Computed values

| Compound | Symmetry | Case | Theory | Remark | Result | experiment |
|---|---|---|---|---|---|---|
| rock-salt AgCl | - | (001)-oriented surface, 10.9 Å slab | DFT (r2SCAN) | - | calculated smallest direct gap 2.682 eV | bulk AgCl (Fm-3m): smallest direct gap 5.1 eV (roughly, at an unstated temperature, from the absorption edge) |
| WPI | P6_3mc | free-standing 2D crystal, 2L | DFT-LDA | doubtful | work function φ 3.37 eV | - |
| Zn2NiCu | P4/mmm | - | DFT-LDA | - | calculated bandgap 0.00 eV | - |
| MoWGeSi3 | Amm2 | (010)-oriented surface, 9.2 Å slab | PW91 | doubtful: it includes the strain energy of another functional's geometry | surface energy σ 1.99 J m⁻² | - |
| NbO2 | P6_3/mmc | - | DFT-LDA | - | density of electronic states g(E) within roughly 0.2 eV on either side of the Fermi level 0.725 states/eV per atom | - |
| Co2VTiSi2 | P2_1/m | (010)-oriented surface, 7.2 Å slab | DFT (PBE) | doubtful: it includes the strain energy of another functional's geometry | surface energy σ 2.73 J m⁻² | - |
| ZnHg2Te3 | Imm2 | (010)-oriented surface, 13.8 Å slab | PBE+D3 | - | E_vac − E_VBM 4.96 eV | - |
| AlSb | F-43m | (110)-oriented surface, 11.0 Å slab | DFT (r2SCAN) | - | E_vac − E_VBM 5.08 eV | ionisation energy 5.22 eV ((110) face) |
| TiPt3 | Cmmm | under -0.5% of biaxial strain in the (110) plane | revPBE | - | density of electronic states g(E) within roughly 0.4 eV on either side of the Fermi level 0.538 states/eV per atom | - |
| InS | R3m | sheet, 2 layers | DFT-LDA | - | E_vac − E_VBM 6.16 eV | - |
| ZrCuSiAs | P4/nmm | neutral As-on-Cu antisite, 32-atom cell, from the pure elements | DFT (PBE) | doubtful: it includes the strain energy of another functional's geometry | formation energy 2.72 eV | - |
| Sn2Ge3Si7 | P3m1 | - | r2SCAN+rVV10 | - | density of electronic states g(E) within roughly 0.4 eV on either side of the Fermi level 0.092 states/eV per atom | - |
| Sb4SeS3I4 | Pm | - | PBE+D3(BJ) | - | volume per atom 29.3 A^3/atom | - |
| PbMg2P2 | P-4m2 | - | DFT (PBE) | - | a 3.777 Å; c 7.815 Å; density ρ 4.733 g/cm³; mean nearest-neighbour distance 2.710 Å; average bond length from Pb to its 4 closest atoms 2.973 Å | - |
| Th2SiGeO8 | I-4m2 | - | DFT (r2SCAN) | - | bulk modulus B 172 GPa | - |
| AlNaGe | P4/nmm | Bi(Ge) defect, 1 out of 8 | DFT (PBE) | - | density of electronic states g(E) within roughly 0.4 eV on either side of the Fermi level 0.178 states/eV per atom | - |
| AlIr | R-3m | - | DFT (PBE) | - | density of electronic states g(E) within roughly 0.2 eV on either side of the Fermi level 0.511 states/eV per atom; average Fermi velocity 7.027 10⁵ m/s | - |
| InTe | P-6m2 | - | HSE06@PBE | - | calculated bandgap 0.87 eV | InTe (tetragonal TlSe-type, I4/mcm): band gap 0.4 eV (77 K, scanning tunnelling spectroscopy) |
| Hf2Zr3Si2N3 | Immm | - | DFT (PBEsol) | - | density ρ 8.312 g/cm³; mean nearest-neighbour distance 2.327 Å; a 3.362 Å; b-axis lattice constant 5.005 Å; c 17.30 Å; average bond length from Si to its 6 closest atoms 2.535 Å | - |
| Y4Sc2In2SN7 | Imm2 | far pair | DFT (r2SCAN) | - | minimum S–S separation 5.809 Å | - |
| SnTiSSe3 | Pm | free-standing 2D crystal, 1-layer | DFT-LDA | - | density of electronic states g(E) within roughly 0.2 eV on either side of the Fermi level 0.199 states/eV per atom | - |
| TiNiGe2 | Pmn21 | (100) surface, 9.7 Å film | optB88-vdW | doubtful: it includes the strain energy of another functional's geometry | surface energy σ 1.17 J m⁻² | - |
| RuCoNa2O4 | C2/m | - | DFT (r2SCAN) | doubtful: it includes the strain energy of another functional's geometry | ΔHf -1.43 eV atom⁻¹ | - |
| GeSi2N4 | Pm | S(N) defect (site 4 of 8), x_S = 6.25% | PBE+D3 | - | total magnetization of the cell 1 μB; maximum local spin moment 0.377 μB | - |